Computed values

crystal, symmetry, case, functional, remark, result, lab value
BeBr2, Ibam, -, LDA, -, V/N 24.4 A^3/atom, volume = 26.77 Å³/atom (diffraction)
Y3Al5O12 garnet, -, -, r2SCAN+rVV10, -, isotropic modulus of rigidity 114 GPa; Young's modulus (isotropic average) 286 GPa; polycrystalline Poisson's ratio ν 0.251; stiffness matrix element C11 342 GPa; stiffness matrix element C12 116 GPa; stiffness matrix element C13 116 GPa, "shear modulus = 114 GPa (garnet), Young's modulus = 280 GPa (garnet, 300 K), Poisson's ratio = 0.24, C11 = 333 GPa (cubic), C12 = 110.7 GPa (garnet, single crystal, 298 K)"
palladium monoselenide, P42/mbc, -, r2SCAN+rVV10, -, E_f -0.38 eV atom⁻¹, -
dimagnesium silicide, Fm-3m, structure from r2SCAN relaxation, r2SCAN with independent particles and r2SCAN's gap, -, electronic contribution to the dielectric constant 13.4, "electronic permittivity = 13.3 (300 K, quoted from Madelung's handbook)"
In3 Yb1, Pm-3m, -, PBE+D3, -, longitudinal sound velocity 3.27 km s⁻¹; S-wave velocity V_S 1.93 km s⁻¹; Θ_D 220 K, -
γ-trisilicon tetranitride, -, -, r2SCAN+D3, -, longitudinal sound velocity 13.1 km s⁻¹; S-wave velocity V_S 8.27 km s⁻¹; Θ_D 1331 K, "longitudinal speed of sound = 12.55 km/s (cubic spinel (gamma), ceramic, Brillouin scattering), transverse speed of sound = 7.84 km/s (cubic spinel (gamma), ceramic, Brillouin scattering); Si3N4 (phase not stated): Debye temperature = 1248 K"
LuCd4O(BO3)3, Cm, -, PBE+D3, -, V/N 11.9 A^3/atom, "volume = 11.77 Å³/atom (293 K, diffraction)"
CsCl-type CsI, Pm-3m, -, r2SCAN+rVV10, -, maximum phonon frequency at Γ with the non-analytical term correction 92.0 cm⁻¹; zone-center LO phonon frequency 92.0 cm⁻¹, "zone-centre LO phonon = 85 cm⁻¹ (CsCl type, infrared reflectivity oscillator fit)"
caesium hydroxide, Cmc21, -, PBE+D3, -, E_f -1.37 eV atom⁻¹, CsOH (α): formation enthalpy = -416.7 kJ/mol (298 K)
B5 Cd1 K3 O10, P21/c, -, GGA-PBEsol, it relaxed far from the starting structure, V/N 14.2 A^3/atom, "volume = 13.75 Å³/atom (296 K, diffraction)"
Cu3Au-type ScPt3, -, -, revPBE, -, net spin moment 0.00 μB per atom, -
CdIn2S4, Fd-3m, -, rev-vdW-DF2, -, length of lattice vector a 10.938 Å, a = 10.797 Å
GdPdBi, F-43m, -, HSE06+D3, -, local spin moment on Gd 7.06 μ_B, -
Ge1 Ir1, Pnma, -, r2SCAN+D4, -, E_f -0.34 eV atom⁻¹, formation enthalpy = -66.2 kJ/mol (by direct synthesis calorimetry)
chalcopyrite manganese germanium diarsenide, -, -, r2SCAN0, -, E_f -0.29 eV atom⁻¹, -
γ-Ge3N4, Fd-3m, -, HSE06+D3, -, calculated E_g 3.57 eV, -
chalcopyrite ZnGeAs2, I-42d, -, MS2, -, V/N 22.1 A^3/atom, volume = 22.40 Å³/atom (diffraction)
LaPd2As2, I4/mmm, -, vdW-DF-cx, -, E_f -0.93 eV atom⁻¹, -
rhombohedral chromic bromide, -, -, PBE0, -, maximum phonon frequency at Γ with the non-analytical term correction 319 cm⁻¹, -
Heusler Pd2TiSn, -, -, BLYP, -, V/N 17.8 A^3/atom, -
cadmium telluromolybdate, P-421m, geometry from r2SCAN plus rVV10 nonlocal correlation, DD-r2SCANH with spin-orbit coupling, -, calculated E_g 5.02 eV, band gap = 3.59 eV (tetragonal)
inverse spinel CuFe2O4, Imma, -, HSE06, -, local spin moment on Cu 0.73 μ_B; local spin moment on Fe 3.99 μ_B, -
pyrite-type silicon diarsenide, Pa-3, -, HSE06+D3, -, calculated E_g 0.00 eV, -
Na2In2GeSe6, Cc, -, AM05, -, length of lattice vector a 12.670 Å; cell length b 8.402 Å; c-axis lattice parameter 12.942 Å; unit cell parameter beta 108.30 degrees, -